crystal, symmetry, system, functional, result, experiment
Sc2ON, "I41/amd, tetragonal", -, r²SCAN, rigidity modulus 149 GPa; modulus of elasticity 359 GPa, -
NbNi8, I4/mmm, -, r²SCAN, ρ_calc 9.29 g/cm3; E_compound − E_competing phases 29 meV per atom; cohesive energy per atom 4.95 eV atom⁻¹; total density of states (TDOS) at E_F 1.09 per eV per atom, -
Cs2RbPd3In5, "P-3m1, trigonal", -, r2SCAN+rVV10, ρ_calc 4.94 g/cm3; E_compound − E_competing phases 53 meV per atom; cohesive energy per atom 2.99 eV atom⁻¹; total density of states (TDOS) at E_F 0.48 per eV per atom, -
NbW2Se2S3Cl, "Pm, monoclinic", -, HSE06+D3, calculated E_g 1.1 eV, -
Sr2VO4I(001) surface, "Pbcm, orthorhombic", -, r²SCAN, surface energy 0.5 J m-2, -
NbSbO4, "Pna21, orthorhombic", -, HSE06, calculated E_g 3.7 eV, "band gap = 3.1 eV (powder, diffuse reflectance)"
Ag5Sb4O12, "R3m, rhombohedral", -, r²SCAN, cell volume per atom 13 A^3/atom, -
LiGdHg7Zn7Se8S8(010) surface, "Cm, monoclinic", -, r2SCAN+rVV10, surface energy 0.5 J m-2, -
LiPt4Sn7, "P-43m, cubic", -, r²SCAN, ΔE_f -0.5 eV atom⁻¹, -
Co5Ga3, "Cmmm, orthorhombic", -, r²SCAN, bulk modulus B_0 191 GPa, -
Ti2PN, "P63/mmc, hexagonal", -, r²SCAN, rigidity modulus 140 GPa; modulus of elasticity 344 GPa, -
PtW2N3, "P-6m2, hexagonal", -, r²SCAN, rigidity modulus 162 GPa; modulus of elasticity 420 GPa, -
Ba3AlAs3, "Cmce, orthorhombic", -, r2SCAN+rVV10, cell volume per atom 32 A^3/atom, "volume = 32.33 Å³/atom (200 K, diffraction)"
LaNiO2, P4/mmm, -, r²SCAN, rigidity modulus 73 GPa; modulus of elasticity 190 GPa, -
Rh2SnTe, P21/m, (001) surface, RPBE, ΔE_H (RPBE) -0.21 eV, -
InAlCl4, P21/c, -, DD-r2SCANH with spin-orbit coupling, "bandgap difference (lowest direct − fundamental, DD-r2SCANH) 0.05 eV", -